First-principles data

formula & space group & case & method & ionization potential [eV] & lab value \\
\hline
3R-MoS2 & R3m & sheet, 1 layer & r2SCAN meta-GGA & 6.11 & MoS2 (2H monolayer, P63/mmc): ionisation energy 6.02 eV (monolayer, UPS) \\
tetragonal KNa₂SbS₄ (001) & I4̄2m & thickness t = 3.9 Å & DFT (PBE) & 5.96 & - \\
monoclinic GeSiAs₂O (010) & Cc & thickness t = 6.3 Å & AM05 & 4.98 & - \\
rhombohedral InGaO₃ (0001) & R3̄ & thickness t = 18.8 Å & PBE+D3 & 6.16 & - \\